With r²SCAN, we obtain for CoNiZnF6 in P42nm, #102 a net spin moment of 0.11 μ_B/atom.
With GGA-PBEsol, we obtain for VNbO4 in I-4m2, #119 (+1% biaxial strain in the (001) plane, other dimensions held) a net spin moment of 0.31 μ_B/atom.
With r²SCAN, we obtain for PbVGe2O7 in Ama2, #40 a net spin moment of 0.09 μ_B/atom.
With DFT-LDA, we obtain for CoNi2Cu in P4mm, #99 (-1% biaxial strain in the (001) plane) a net spin moment of 0.65 μ_B/atom.
Calculations on V2SSe3 in P3m1, #156 with HSE yield a net spin moment of 0.33 μ_B/atom.
As measured, Li2MgMn3O8 (P4332) has a net moment of 0.643 μB/atom (roughly, at 1.8 K, by magnetisation measurements, on a polycrystal). Calculations on Li2MgMn3O8 in R-3m, #166 (-2.4% uniaxial strain along [0001]) with r²SCAN yield a net spin moment of 0.64 μ_B/atom.
With HSE, we obtain for a sheet of Mn2AsPS6 (+1.5% biaxial strain in its plane) a net spin moment of 0.80 μ_B/atom.
Calculations on V2Fe2Al2O9 in P2, #3 with r²SCAN yield a net spin moment of 0.00 μ_B/atom.
Calculations on PbRuSe4 in Cmmm, #65 with vdW-DF-cx yield a net spin moment of 0.00 μ_B/atom.
With AM05, we obtain for V3O4 in Fd-3m a net spin moment of 0.60 μ_B/atom.
With PBE+U, we obtain for Ag2ZnCrF7 in Imma, #74 a net spin moment of 0.27 μ_B/atom.
With GGA-PBE, we obtain for Sr2RuNbO6 in P4/mmm, #123 a net spin moment of 0.12 μ_B/atom.
Calculations on EuIr4C4 in P42/nmc, #137 with PBE+U yield a net spin moment of 0.77 μ_B/atom.
Calculations on a sheet of VSeTe (+2% uniaxial strain along a shortest lattice vector) with r²SCAN+rVV10 yield a net spin moment of 0.33 μ_B/atom.
With GGA-PBE, we obtain for Mg2CrIr5B2 in P4/mbm, #127 a net spin moment of 0.00 μ_B/atom.
Calculations on half-Heusler DyPtBi with TPSS yield a net spin moment of 1.62 μ_B/atom.